Computed values

HSE06 run on In2Sr2BaAs4 (space group C2/m) finished: computed lowest direct bandgap = 0.56 eV, computed band gap including spin-orbit coupling = 0.42 eV
HSE06 run on Mn2TbO5 (space group Pbam) (remark: 4f levels left out) finished: computed lowest direct bandgap = 3.12 eV; vs observed: optical gap = 1.7 eV (ellipsometry)
HSE06 run on Yb2AsI (space group R-3m) finished: computed lowest direct bandgap = 1.21 eV, computed band gap including spin-orbit coupling = 0.57 eV, computed spin-orbit-corrected direct band-gap energy = 0.72 eV
HSE06 run on InCs3Br6 (space group P4_2/m) finished: computed lowest direct bandgap = 3.91 eV, computed band gap including spin-orbit coupling = 3.79 eV
HSE06 run on VCrAsO6 (space group P4_2nm) finished: computed lowest direct bandgap = 2.55 eV
HSE06 run on Sc3GaO6 (space group Cmc21) finished: computed lowest direct bandgap = 5.95 eV, computed band gap including spin-orbit coupling = 5.84 eV
r2SCAN+U run on Pb2MoP3O11 (space group P2_1/c) finished: computed lowest direct bandgap = 4.03 eV, computed band gap including spin-orbit coupling = 3.40 eV
HSE06 run on ReClF3 (space group P-1) finished: computed lowest direct bandgap = 2.56 eV, computed band gap including spin-orbit coupling = 2.38 eV, computed spin-orbit-corrected direct band-gap energy = 2.40 eV
r2SCAN+rVV10 run on Rb2H2Se (space group C2/c) finished: computed lowest direct bandgap = 3.72 eV
r²SCAN run on NpTlK2F8 (space group I-4m2) finished: computed lowest direct bandgap = 0.70 eV, computed band gap including spin-orbit coupling = 0.59 eV
HSE06 run on Mn3CsO6 (space group C2) finished: computed lowest direct bandgap = 2.68 eV
HSE06 run on Ba2CdBiSb (space group Cmc21) finished: computed lowest direct bandgap = 0.77 eV, computed band gap including spin-orbit coupling = 0.43 eV, computed spin-orbit-corrected direct band-gap energy = 0.46 eV
r2SCAN+rVV10 run on NpBa2S6 (space group P4_2/nmc) finished: computed lowest direct bandgap = 1.07 eV, computed band gap including spin-orbit coupling = 0.71 eV
HSE06 run on HgNa2RbF8 (space group P-1) finished: computed lowest direct bandgap = 2.69 eV, computed band gap including spin-orbit coupling = 2.63 eV
HSE06 run on TaCs2Cl6 (space group Fm-3m) finished: computed lowest direct bandgap = 1.51 eV
HSE06 run on C24H20BRb (space group I-42m) finished: computed lowest direct bandgap = 4.79 eV, computed band gap including spin-orbit coupling = 4.73 eV
HSE06 run on ZrAgBr6 (space group C2/m) finished: computed lowest direct bandgap = 1.01 eV
HSE06 run on RbNa2CuO2 (space group I4mm) finished: computed lowest direct bandgap = 3.75 eV, computed band gap including spin-orbit coupling = 3.24 eV
HSE06 run on Nb2SnBa3O9 (space group P-3m1) finished: computed lowest direct bandgap = 2.06 eV, computed band gap including spin-orbit coupling = 2.04 eV, computed spin-orbit-corrected direct band-gap energy = 2.04 eV
r2SCAN+rVV10 run on B2P2N2Br4Cl6 (space group Cmce) finished: computed lowest direct bandgap = 3.63 eV
HSE06 run on PbNa2Cl6 (space group R-3) finished: computed lowest direct bandgap = 2.91 eV, computed band gap including spin-orbit coupling = 2.93 eV, computed spin-orbit-corrected direct band-gap energy = 2.93 eV
HSE06 run on C12H7Cl4NO2S (space group P-1) finished: computed lowest direct bandgap = 4.04 eV, computed band gap including spin-orbit coupling = 4.00 eV
GW (G0W0@r2SCAN) run on SrSi7P10 (space group P1) finished: computed lowest direct bandgap = 1.62 eV, VBM quasiparticle weight Z = 0.75, quasi-particle pole strength at the conduction band bottom = 0.79, computed band gap including spin-orbit coupling = 1.50 eV, computed spin-orbit-corrected direct band-gap energy = 1.62 eV
HSE06 run on C18H13Cl2N3OS (space group P-1) finished: computed lowest direct bandgap = 3.65 eV, computed band gap including spin-orbit coupling = 3.65 eV
r²SCAN run on PtCaO3 (space group R-3) finished: computed lowest direct bandgap = 2.12 eV, computed band gap including spin-orbit coupling = 2.06 eV
HSE06 run on KCsCl2 (space group R-3m) finished: computed lowest direct bandgap = 6.33 eV, computed band gap including spin-orbit coupling = 6.29 eV
HSE06 run on EuB2S4 (space group P2_1/c) finished: computed lowest direct bandgap = 2.97 eV
HSE06 run on KNaMg2P2 (space group P4mm) finished: computed lowest direct bandgap = 2.19 eV, computed band gap including spin-orbit coupling = 2.17 eV
r2SCAN+rVV10 run on NaSrInBr4 (space group Imma) finished: computed lowest direct bandgap = 3.32 eV
HSE06 run on perovskite WLaN3 finished: computed lowest direct bandgap = 2.26 eV, computed band gap including spin-orbit coupling = 1.94 eV, computed spin-orbit-corrected direct band-gap energy = 2.18 eV; vs observed: smallest direct gap = 2.2 eV (powder), band gap = 1.2 eV (powder)
HSE06 run on CrNa2CsO4 (space group I-42m) finished: computed lowest direct bandgap = 2.58 eV
r2SCAN+rVV10 run on Pb2MgAs2 (space group Cmc2_1) finished: computed lowest direct bandgap = 0.51 eV, computed band gap including spin-orbit coupling = 0.00 eV